Calculated properties

* ordered Ag<sub>2</sub>AuTa<sub>0.5</sub>Nb<sub>0.5</sub>Se<sub>2</sub>S<sub>2</sub> in Pmm2, orthorhombic: PBEsol volume per atom 27 Å³/atom
* F<sub>2</sub>FeO<sub>2</sub>Sr<sub>2</sub> in I4/mmm, tetragonal: PBEsol volume per atom 14 Å³/atom
* Ba2CaB2O6 in R-3m: LDA volume per atom 13 Å³/atom; vs measured: Ba2CaB2O6 (C2/m): volume = 13.76 Å³/atom (diffraction)
* GeN in Pnnm, orthorhombic: LDA volume per atom 14 Å³/atom
* ordered Ga<sub>0.25</sub>Al<sub>0.75</sub>As<sub>0.5</sub>P<sub>0.25</sub>Sb<sub>0.25</sub> in Pm, monoclinic: HSE06 volume per atom 24 Å³/atom
* Nb<sub>2</sub>S<sub>5</sub> in C2/c, monoclinic: r2SCAN+D3(BJ) volume per atom 21 Å³/atom
* AgBaGe in P4/nmm, tetragonal: HSEsol volume per atom 27 Å³/atom
* Ge<sub>2</sub>O<sub>3</sub> in P2<sub>1</sub>/c, monoclinic: r2SCAN volume per atom 11 Å³/atom
* stannite Cu<sub>2</sub>SiTe<sub>4</sub>Zn in I-42m, tetragonal: r2SCAN volume per atom 27 Å³/atom
* As<sub>2</sub>PSc<sub>6</sub>Se<sub>3</sub> in C2/m, monoclinic, -1.2% [100] uniaxial strain: LDA volume per atom 19 Å³/atom
* MnAsSe4 in P-1: LDA volume per atom 21 Å³/atom
* Nb<sub>2</sub>Ru<sub>3</sub>Ti in P4/mmm, tetragonal: r2SCAN+rVV10 volume per atom 15 Å³/atom